Zn$_2$Sc$_3$Ge (space group P-3m1, no. 164) by MS1 -> atomic volume 18.6 Å³/atom
TaTlRb$_2$Se$_4$ (space group I-42m, no. 121) by MACE-MPA-0 (machine-learned potential) -> atomic volume 35.2 Å³/atom
Au$_5$Sc (space group P-62m, no. 189) by HSE06 hybrid DFT -> atomic volume 17.9 Å³/atom
BiLi$_4$Cs$_2$Sb (space group Pmm2, no. 25) by r2SCAN meta-GGA -> atomic volume 32.9 Å³/atom
Cu$_2$Sn$_3$Al (space group Fmm2, no. 42) by PET-OMat-S (machine-learned potential) -> atomic volume 19.8 Å³/atom
InAl$_3$P$_2$AsSb (space group P1, no. 1) by HSE06 hybrid DFT -> atomic volume 24.3 Å³/atom
RhMo$_2$NbTa$_2$ (space group I4/mmm, no. 139) by DFT (PBEsol) -> atomic volume 16.1 Å³/atom
Cd$_4$SSe$_2$Te (space group R3m, no. 160), biaxial ε$_∥$ = -2%, (10-10) plane by BEEF-vdW -> atomic volume 30.5 Å³/atom
SnCuY$_3$S$_7$ (space group P6$_3$, no. 173), biaxial ε$_∥$ = +2%, (0001) plane by r2SCAN meta-GGA -> atomic volume 21.7 Å³/atom
ZnPb$_5$Se$_2$Te$_4$ (space group P3m1, no. 156) by r2SCAN meta-GGA -> atomic volume 40.2 Å³/atom
cristobalite-type AlPO$_4$ (space group I-4, no. 82) by DFT-LDA -> atomic volume 15.1 Å³/atom [expt.: AlPO4 (P3121): volume 12.89 Å³/atom (diffraction)]
Mo$_2$Si$_3$C$_5$ (space group R3m, no. 160), -1% strain applied along the [0001] axis by DFT (PBEsol) -> atomic volume 11.2 Å³/atom